Simulation summary

When AlB2N3 (space group P3m1, #156) is calculated with rVV10, the C44 is 5.40 GPa and the ν (Hill average) is 0.245. We ran HSE06 on CdSnS2 (space group P-6m2) and found that its computed bandgap energy is 0.0 eV. Experimentally, unstrained LaAlO3 (R-3c) has a volume of 11.05 Å³/atom (diffraction). We ran PBE on rhombohedral perovskite LaAlO3 (-1% biaxial strain in the (0001) plane) and found that its volume is 11 A^3/atom. As measured, SiO2 (P42/mnm) has a formation enthalpy of -874.4 kJ/mol, or -3.0207 eV/atom (stishovite, 298 K). We ran PBEsol on stishovite (SiO2) and found that its ΔHf is -2.8 eV per atom. When Co3Pd5Ni2 (space group P3m1, #156) (-1.5% uniaxial strain along [11-20]) is calculated with PBE, the D(E) averaged from about 0.2 eV below to about 0.2 eV above EF is 1.345 states/eV per atom, the spin polarization near EF is -67.17 %, the largest local spin magnetic moment μ_spin is 2.010 μ_B, the total energy per atom referenced to zero strain is 2.022 meV atom⁻¹ and the σ_uniaxial (tensile > 0) is -3.307 GPa. Experiment gives unstrained NiO (Fm-3m) a volume of 9.11 Å³/atom (diffraction). We ran MACE-MPA-0 (machine-learned potential) on rock salt NiO (+1.6% biaxial strain in the (110) plane) (remark: not the ground state) and found that its volume is 10 A^3/atom. When an isolated sheet of In3GaSe3S (-2.4% biaxial strain in its plane) is calculated with LDA (remark: doubtful), the CBM depth below vacuum is 4.2 eV. When CdSn4S5 (space group I4/mmm, #139) (-0.75% biaxial strain in the (001) plane) is calculated with MACE-MPA-0 (machine-learned potential), the volume is 26 A^3/atom. We ran PW91 on Ba2ZrTiO6 (space group P4/mmm) (at 2 GPa) (remark: doubtful) and found that its average electron effective mass is 0.71 m_e. We ran PBE on In3Ga5P8 (space group P3m1, #156) and found that its ΔHf is -0.3 eV per atom. When TlGaSeTe (space group Fmmm, #69) is calculated with PBEsol, the crystal density is 7.255 g/cm³, the mean nearest-neighbour distance is 2.715 angstrom, the cell length a is 6.598 angstrom, the lattice constant b is 11.38 angstrom, the cell parameter along the c axis is 11.72 angstrom and the average nearest-neighbor distance at the 10-coordinate Tl site is 3.426 angstrom. We ran LDA on CdI2-type HfSe2 (-1% uniaxial strain along [11-20]) and found that its total energy per atom referenced to zero strain is 0.899 meV atom⁻¹ and its σ_uniaxial (tensile > 0) is -1.091 GPa. When Mn3Fe8Co (space group R32) (-0.75% uniaxial strain along [1-100]) is calculated with MEAM (force field), the volume is 12 A^3/atom. When CdZnTe2 (space group R3m) is calculated with HSE06@PBE, the computed direct band gap is 1.361 eV. In experiments on CsPbI3 (orthorhombic Pnma), the bulk modulus is 27.7 GPa (298 K, synchrotron XRD). We ran MACE-MPA-0 (machine-learned potential) on CsPbI3 (space group Pm-3m) and found that its bulk modulus is 16 GPa. When chalcopyrite LiGaTe2 is calculated with PBEsol, the directional harmonic mean hole mass ⟨1/mh*⟩⁻¹ is 0.323 m_e, the Voigt–Reuss–Hill shear modulus is 12.58 GPa, the Young's modulus E in the Hill approximation is 33.03 GPa, the C11 is 40.78 GPa and the C12 is 19.91 GPa. We ran rev-vdW-DF2 on WMo3Se2Te6 (space group P3m1, #156) and found that its computed bandgap energy is 0.2 eV. We ran PET-OMat-S (machine-learned potential) on YInN2 (space group Cm, #8) and found that its volume is 14 A^3/atom. We ran PBEsol on GaAlPSb (space group R3m, #160) and found that its computed bandgap energy is 0.2 eV. When YRe2SiC (space group Cmcm, #63) (+2% biaxial strain in the (001) plane) is calculated with SevenNet-0 (machine-learned potential), the total energy per atom referenced to zero strain is 7.553 meV atom⁻¹ and the average of the two in-plane principal stresses (tension taken as positive) is 3.761 GPa. We ran r2SCAN on Cu6FeGeS8 (space group F-43m, #216) and found that its D(E) averaged from about 0.4 eV below to about 0.4 eV above EF is 0.426 states/eV per atom, its spin polarization near EF is 28.78 % and its largest local spin magnetic moment μ_spin is 3.176 μ_B. In the lab, unstrained Cu2ZnGeTe4 (stannite, I-42m) shows a density of 6.067 g/cm³ (300 K, X-ray). In the lab, unstrained Cu2ZnGeTe4 (I-42m) shows a = 5.95, c = 11.89 Å (powder X-ray diffraction). When Cu2ZnGeTe4 (space group I-42m, #121) (+1% biaxial strain in the (100) plane) is calculated with r2SCAN, the cell parameter along the c axis is 12.11 angstrom, the crystal density is 5.867 g/cm³, the mean nearest-neighbour distance is 2.587 angstrom, the minimum first-shell distance around Te is 2.562 angstrom, the longest Te–X distance (X = first-shell neighbor) is 2.674 angstrom and the (100) out-of-plane strain is -1.099 %. Experimentally, unstrained CsHgSbSe3 (orthorhombic) has a band gap of 1.65 eV. We ran PBE0@PBE on CsHgSbSe3 (space group Cmc2_1, #36) (+2% biaxial strain in the (100) plane, other dimensions held) and found that its computed bandgap energy is 2.3 eV. Experiment gives Mg2SiO4 (Fd-3m) a formation enthalpy of -513.3 kcal/mol (spinel, 298 K). When spinel Mg2SiO4 is calculated with PBE+D4 (remark: doubtful: it includes the strain energy of another functional's geometry), the ΔHf is -2.8 eV per atom.